First-principles data

sodium peroxide (P-62m, hexagonal) / r2SCAN+rVV10 with independent particles and HSE06's gap, at long wavelengths / long-wave birefringence by independent particles 0.214 / long-wave refractive index by independent particles 1.53
Cs₂PoI₆ (Fm-3m, cubic) / r2SCAN+rVV10 with independent particles and r2SCAN+rVV10's gap, at long wavelengths / long-wave birefringence by independent particles 0.000 / long-wave refractive index by independent particles 2.48
InSrPO₄ (Pnma, orthorhombic) / r2SCAN+rVV10 with independent particles and HSE06's gap, at long wavelengths / long-wave birefringence by independent particles 0.088 / long-wave refractive index by independent particles 1.99
ZrHf₃O₄Se₄ (R3, rhombohedral) / r2SCAN with independent particles and HSE06's gap, at long wavelengths / long-wave birefringence by independent particles 0.014 / long-wave refractive index by independent particles 2.69
SnCdAsP (I2₁2₁2₁, orthorhombic) / r2SCAN+rVV10 with independent particles and r2SCAN+rVV10's gap, at long wavelengths / long-wave birefringence by independent particles 0.071 / long-wave refractive index by independent particles 3.57
SnCaCs₂H₆ (P4mm, tetragonal) / r2SCAN with independent particles and r2SCAN's gap, at long wavelengths / long-wave birefringence by independent particles 1.432 / long-wave refractive index by independent particles 2.96
copper(I) azide (I4₁/amd, tetragonal) / r2SCAN with independent particles and HSE06's gap, at long wavelengths / long-wave birefringence by independent particles 1.064 / long-wave refractive index by independent particles 2.34
Sc₆NiCl₁₀ (P-1, triclinic) / r2SCAN+rVV10 with independent particles and HSE06's gap, at long wavelengths / long-wave birefringence by independent particles 0.123 / long-wave refractive index by independent particles 2.66
BiSI (Pnma) / r2SCAN+rVV10 with independent particles and r2SCAN+rVV10's gap, at long wavelengths / long-wave birefringence by independent particles 0.265 / long-wave refractive index by independent particles 2.93
barium trisulfide (P-42₁m, tetragonal) / r2SCAN+rVV10 with independent particles and HSE06's gap, at long wavelengths / long-wave birefringence by independent particles 0.138 / long-wave refractive index by independent particles 2.39
Nb₃Se₅Br₇ (P2₁/m, monoclinic) / r2SCAN+rVV10 with independent particles and HSE06's gap, at long wavelengths / long-wave birefringence by independent particles 0.188 / long-wave refractive index by independent particles 2.56
AuKS₂ (C2/m, monoclinic) / r2SCAN+rVV10 with independent particles and HSE06's gap, at long wavelengths / long-wave birefringence by independent particles 1.033 / long-wave refractive index by independent particles 2.40
wurtzite zinc oxide (P6₃mc, hexagonal) / r2SCAN with independent particles and HSE06's gap, at long wavelengths / long-wave birefringence by independent particles 0.010 / long-wave refractive index by independent particles 1.94; vs experimental value: size of the birefringence = 0.016 (zincite, at 589 nm, natural crystal, 99.63% ZnO), refractive index = 2 (visible)
Ti₂Ga₅CuO₁₂ (Pbam, orthorhombic) / r2SCAN with independent particles and HSE06's gap, at long wavelengths / long-wave birefringence by independent particles 0.104 / long-wave refractive index by independent particles 2.06
Al₃Cd₂O₆ (I-43m, cubic) / r2SCAN with independent particles and HSE06's gap, at long wavelengths / long-wave birefringence by independent particles 0.000 / long-wave refractive index by independent particles 1.86
BaNb2Te4 (Pmm2) / r2SCAN+rVV10 with independent particles and G0W0's gap, at long wavelengths / long-wave birefringence by independent particles 0.753 / long-wave refractive index by independent particles 3.80
GaCuK₂P₂ (Pnma, orthorhombic) / r2SCAN+rVV10 with independent particles and HSE06's gap, at long wavelengths / long-wave birefringence by independent particles 1.039 / long-wave refractive index by independent particles 2.90
HgCd2Br6 (P-31m) / r2SCAN+rVV10 with independent particles and HSE06's gap, at long wavelengths / long-wave birefringence by independent particles 0.030 / long-wave refractive index by independent particles 2.07
WZnCa₂N₄ (I-4, tetragonal) / r2SCAN with independent particles and HSE06's gap, at long wavelengths / long-wave birefringence by independent particles 0.006 / long-wave refractive index by independent particles 2.32
Cu2ZnSnS4 (Pmn21) / r2SCAN+rVV10 with independent particles and HSE06's gap, at long wavelengths / long-wave birefringence by independent particles 0.141 / long-wave refractive index by independent particles 2.75; vs experimental value: Cu2ZnSnS4 (I-4): refractive index = 2.812 (at 619.9 nm, 300 K, spectroscopic ellipsometry)
Ti₂Ca₃ON₄ (Immm, orthorhombic) / r2SCAN+rVV10 with independent particles and HSE06's gap, at long wavelengths / long-wave birefringence by independent particles 0.074 / long-wave refractive index by independent particles 2.45
LiCaTeI (P4/mmm) / r2SCAN+rVV10 with independent particles and HSE06's gap, at long wavelengths / long-wave birefringence by independent particles 0.058 / long-wave refractive index by independent particles 2.21
Cd2SeBr2 (R-3m) / r2SCAN+rVV10 with independent particles and r2SCAN+rVV10's gap, at long wavelengths / long-wave birefringence by independent particles 0.122 / long-wave refractive index by independent particles 2.46
sulvanite-type copper tantalum sulfide (P-43m, cubic) / r2SCAN+rVV10 with independent particles and HSE06's gap, at long wavelengths / long-wave birefringence by independent particles 0.000 / long-wave refractive index by independent particles 2.50; vs experimental value: Cu3TaS4 (P-43m): refractive index = 2.45 (film, at 477 nm, optical interference fringes)